compound & symmetry & case & experimental value & functional & remark & result \\
\hline
(001)-oriented TiCu$_2$Li$_2$S$_4$ surface & I$\bar{4}$2m & 11.2 Å film & - & r²SCAN & - & computed E$_g$ (direct) 2.090 eV \\
Ga5N2As2Sb & R3m & (11-20) surface, 7.4 Å film & - & TM & - & computed band gap 1.14 eV \\
Ti$_2$Se$_3$ & P2$_1$/m & neutral Ti-site vacancy (site 2 of 2), 30-atom cell & - & GFN1-xTB (tight binding) & doubtful: it relaxed to a cell whose proportions differ from the given one's by over 8% & D(E) averaged from about 0.4 eV below to about 0.4 eV above E$_F$ 2.438 states/eV per atom \\
ordered Hg$_{0.5}$Zn$_{0.5}$S & P$\bar{4}$m2 & In substitutional on Hg, 1 in 8 & - & GGA-PBEsol & doubtful & energy of substitution -0.11 eV \\
Ti4ZnGeC2 & P-6m2 & F substituting for C, 1 in 8 & - & optPBE-vdW & doubtful: it includes the strain energy of another functional's geometry & energy of substitution -1.20 eV \\
(100)-oriented GaRh$_2$V surface & I4/mmm & 7.8 Å film & - & r²SCAN & - & workfunction 4.37 eV \\
CdRh2O4 & Fd-3m & - & a = 8.722 Å (powder, experimental value quoted from earlier work) & r²SCAN & - & length of lattice vector a 8.815 Å \\
Ga$_2$In$_2$Ti$_2$Ca & Imm2 & - & - & PET-OMat-S (machine-learned potential) & - & formation energy -0.32 eV atom⁻¹ \\
Ni$_3$Te$_2$Se$_4$ & C2/m & - & - & HSE03 & - & computed band gap 0.00 eV \\
(100)-oriented AcLi$_2$BS$_4$ surface & I$\bar{4}$2m & 6.3 Å film & - & MS0 & - & ionization potential 6.21 eV \\
Zr3In2Al & P4/mmm & - & - & r²SCAN & - & length of lattice vector a 3.112 Å; unit cell dimension c 13.03 Å; mass per unit volume 6.976 g/cc; average distance from each atom to its closest neighbor 3.042 Å; minimum distance between any two atoms 2.972 Å \\
(100)-oriented CuIr$_8$ surface & I4/mmm & 4.0 Å film & - & r2SCAN+SOC & - & workfunction 4.92 eV \\